Computed values

Crystal & Space group & System & Functional & Remark & Result & measured \\
\hline
Sn$_4$S$_2$SeTe & I$\bar{4}$m2 & - & MACE-MPA-0 (machine-learned potential) & - & wavenumber of the lowest-lying optical phonon at the Brillouin zone centre (negative if imaginary) -95.17 1/cm & - \\
c-BN & - & - & HSE06@PBE & - & calculated direct band gap 10.72 eV & BN (hexagonal (layered), P63/mmc): smallest direct gap 6.42 eV (film, 300 K, photocurrent excitation spectroscopy) \\
ZrTi2Zn2Sn2 & Fmmm & - & PET-OMAD-S (machine-learned potential) & - & V/N 17.9 Å^3/atom & - \\
Sr$_2$PbTi$_3$O$_9$ & P4/mmm & under biaxial strain of -1% in the (001) plane & r²SCAN & - & total energy per atom referenced to zero strain 3.102 meV/atom; half-trace of the in-plane stress tensor (compression negative) -3.960 GPa & - \\
InGaPSb & P3m1 & at a pressure of 6 GPa & HSE06+D3(BJ) & - & calculated direct band gap 0.979 eV & - \\
InCl$_3$ & - & isolated sheet, at the lattice parameters of InBr$_3$ & r²SCAN & - & conduction band minimum below the vacuum level 4.56 eV & - \\
ordered Ta$_{0.5}$Nb$_{0.5}$Re & C2/m & - & r²SCAN & - & density of states N(E) averaged over approximately E$_F$ ± 0.2 eV 0.500 states/eV per atom; mean magnitude of the group velocity on the Fermi surface 6.920 10⁵ m/s & - \\
SrCu$_2$Ga & R$\bar{3}$m & -0.5% uniaxial deformation along [0001] & GGA-PBEsol & - & V/N 20.2 Å^3/atom & unstrained SrCu2Ga (R-3m): volume 20.96 Å³/atom (diffraction) \\
SnWO$_5$ & Pm & +3.6% uniaxial deformation along [001] & HSE06@PBE & - & calculated direct band gap 2.580 eV & - \\
MgZnO2 & Pmn21 & at 5 GPa & PET-MAD-S 1.6 (machine-learned potential) & - & V/N 11.4 Å^3/atom & - \\
BaPbHf$_2$O$_6$ & P4/mmm & - & GGA-PBE & doubtful & orientationally averaged effective hole mass (harmonic average) 1.570 mₑ & - \\
Cs$_2$InCoF$_6$ & Fm$\bar{3}$m & - & GGA-PBEsol & - & density of states N(E) averaged over approximately E$_F$ ± 0.2 eV 0.870 states/eV per atom; spin polarization P close to the Fermi level -92.68 %; largest on-site spin moment 2.478 μB & - \\
TaMoN & I$\bar{4}$m2 & - & r²SCAN & doubtful & density of states N(E) averaged over approximately E$_F$ ± 0.2 eV 0.239 states/eV per atom & - \\
NaCl-type CdS & - & - & GGA-PBEsol & - & compression modulus 84 GPa & CdS (P63mc): bulk modulus 62 GPa \\
defect chalcopyrite ZnGa$_2$S$_4$ & - & under biaxial strain of +1% in the (001) plane & SCAN & - & orientationally averaged effective hole mass (harmonic average) 0.491 mₑ & - \\
In2SiGeO7 & Cm & on the lattice of Y2SiGeO7 & GGA-PBEsol & - & calculated direct band gap 1.744 eV & - \\
ordered In$_{0.75}$Ga$_{0.25}$Te & - & isolated sheet, at the lattice parameters of In$_3$GaSe$_4$ & HSE06@PBE & doubtful & ionization potential (IP) 5.14 eV & - \\
rhombohedral Mg₂AsBr & R3m, #160 & - & r²SCAN & - & calculated direct band gap 0.520 eV & - \\
tetragonal perovskite BaTiO$_3$ & - & under biaxial strain of +0.75% in the (100) plane & CHGNet 0.3.0+D3(BJ) (machine-learned potential) & - & V/N 13.2 Å^3/atom & unstrained BaTiO3 (P4mm): volume 12.86 Å³/atom (diffraction) \\
LiLaSn$_2$O$_6$ & I$\bar{4}$2m & - & SevenNet-l3i5 (machine-learned potential) & without LO-TO splitting & ω$_{max}$(Γ) 734 1/cm & - \\
Co$_2$Pd$_2$SiGe & Pm & - & vdW-DF-cx & doubtful: it includes the strain energy of another functional's geometry & ΔE$_f$ -0.40 eV/atom & - \\
HfTa$_2$Nb$_2$N$_5$ & R3m & - & PET-OMat-S (machine-learned potential) & - & V/N 11.1 Å^3/atom & - \\
TiSeS & P$\bar{3}$m1 & - & r²SCAN & - & density of states N(E) averaged over approximately E$_F$ ± 0.2 eV 0.211 states/eV per atom & - \\
MgNi$_2$O$_3$ & P$\bar{3}$m1 & - & PBEsol0 & - & net spin moment 0.67 μB per atom & - \\
WSSe & P$\bar{6}$m2 & under biaxial strain of +0.8% in the (0001) plane & PET-MAD-S 1.6+D3(BJ) (machine-learned potential) & - & V/N 19.5 Å^3/atom & - \\
BiSbSTe2 & R3m & - & HSE06@PBE & - & calculated bandgap energy 0.18 eV & - \\
La₂HgPbSi₂ & Imm2, orthorhombic & +0.75% uniaxial strain along [100] & GGA-PBEsol & - & density of states N(E) averaged over approximately E$_F$ ± 0.2 eV 0.376 states/eV per atom; total energy per atom referenced to zero strain 0.315 meV/atom; uniaxial normal stress (compression negative) 0.565 GPa & - \\
TiWCo$_4$ & F$\bar{4}$3m & - & revTPSS & - & net spin moment 0.32 μB per atom & - \\
In$_3$Al$_3$P$_4$As$_2$ & Cm & under biaxial strain of +0.8% in the (010) plane & GGA-PBEsol & - & orientationally averaged effective hole mass (harmonic average) 0.238 mₑ; total energy per atom referenced to zero strain 1.278 meV/atom; half-trace of the in-plane stress tensor (compression negative) 1.100 GPa & - \\
hexagonal La2O3 & P-3m1 & +1.5% uniaxial strain along [1-100] & MACE-MPA-0 (machine-learned potential) & without LO-TO splitting & ω$_{max}$(Γ) 409 1/cm & unstrained La2O3 (P-3m1): highest zone-centre phonon 408 cm⁻¹ (single crystal, Raman spectroscopy) \\
Mn$_2$CoNi & Pmmm & under biaxial strain of -1% in the (001) plane & GGA-PBEsol & - & largest Mn–ligand distance in the first coordination shell 2.509 angstrom; relative change in the (001) interplanar spacing 0.602 % & - \\
Ti$_2$PtNiSi$_4$ & Pm & - & GGA-PBE & - & ΔE$_f$ -0.51 eV/atom & - \\